## Au₂K₂SSe₃ in Amm2
TASK results
CBM effective mass: 0.80 m₀

## ZrO2 in P42/nmc, at 20 GPa
r2SCAN results
cell parameter a: 3.521 Å
cell parameter along the c axis: 5.021 Å
mass density: 6.574 g/cm3
⟨dNN⟩: 2.074 Å
smallest first-neighbour distance of oxygen: 2.074 Å
largest O–ligand distance in the first coordination shell: 2.074 Å
experiment: ZrO2 (tetragonal, P42/nmc) at ambient pressure: a = 5.11 Å (face-centred fluorite-type cell), density = 6.1 g/cm³ (high-temperature form)

## PSiTl in R3m
PET-OMAD-S (machine-learned potential) results
remark: without LO-TO splitting
highest Γ-point phonon frequency: 448 1/cm

## boron monoselenide in P6₃mc
rev-vdW-DF2 results
ΔHf: 0.7 eV per atom

## CdP2 in I4122
PBEsol results
V/N: 22 Å³ per atom
experiment: CdP2 (Pna21): volume = 23.07 Å³/atom (diffraction)

## BaFeO₃ in Pm3̄m, -2.25% biaxial strain in the (001) plane
BEEF-vdW results
magnetic moment per atom: 0.7 Bohr magnetons per atom
experiment: unstrained BaFeO3 (cubic perovskite, Pm-3m): saturation moment per atom = 0.7 μB (powder, in a saturating field, magnetisation)

## Na₃Pd in I4/mmm
vdW-DF-C09 results
N(E) within ~0.2 eV of EF: 0.344 states/eV per atom
average vF: 6.745 10⁵ m/s

## Cs₄SeTe in P4/mmm
mTASK results
calculated Eg: 4.9 eV

## AlIn₂Sb₃ in P3m1
HSE06 results
ΔHf: -0.2 eV per atom

## CsCl-type iron monosilicide
r2SCAN results
remark: without LO-TO splitting
highest Γ-point phonon frequency: 338 1/cm
experiment: FeSi (cubic B20, P213): highest zone-centre phonon = 436 cm⁻¹ (Raman scattering)

## Cl₂Cs in I4/mmm, -1% uniaxial strain along [100]
r2SCAN results
cell parameter along the c axis: 20.75 Å
mass density: 2.872 g/cm3
⟨dNN⟩: 2.792 Å
smallest first-neighbour distance of chlorine: 2.173 Å
largest Cl–ligand distance in the first coordination shell: 2.751 Å
mean transverse strain ε_trans: 0.290 %

## Mg₄O₅Zn in I4/m, +0.5% biaxial strain in the (100) plane
PET-MAD-S 1.6 (machine-learned potential) results
energy difference ΔE with respect to the unstrained lattice: 0.477 meV/atom
average in-plane stress (σxx + σyy)/2 (tensile > 0): 1.633 GPa